Simulation summary

crystal; symmetry; system; functional; remark; cell volume per atom [Å³/atom]; experiment
NiAsSe; Pmn2_1; -; TM; -; 16.7; NiAsSe (P213): volume 16.66 Å³/atom (diffraction)
Ba2PdCuSb2; P-6m2; -; DFT-LDA; -; 27.7; -
Pb5SnS5Se; P3m1; biaxially strained by +3.6% in the (0001) plane; DFT-LDA; -; 26.3; -
BaMg2Sb2; I4/mmm; -; r²SCAN; -; 31.0; BaMg2Sb2 (P-3m1): volume 31.92 Å³/atom (diffraction)
wurtzite MgSe; -; biaxially strained by +1.2% in the (11-20) plane; r²SCAN-L; -; 26.2; -
K2TlI3; Immm; -; SOGGA; -; 42.0; -
TaNi2Pb; Fm-3m; -; DFT-LDA; -; 14.5; -
ordered Mg0.75Hg0.25S; P-43m; biaxially strained by +1% in the (110) plane; GGA-PBEsol; -; 23.4; -
BaCaIrAgN; Imma; biaxially strained by -1% in the (001) plane; HSE; -; 22.3; -
ErSc3In2N6; P3m1; -; SOGGA; doubtful: the cell isn't fully relaxed; 12.0; -
MgCd2ZnSe4; P3m1; -; PET-MAD-S 1.6 (machine-learned potential); -; 26.7; -
TiRuIrGa; F-43m; -; r²SCAN; -; 14.0; -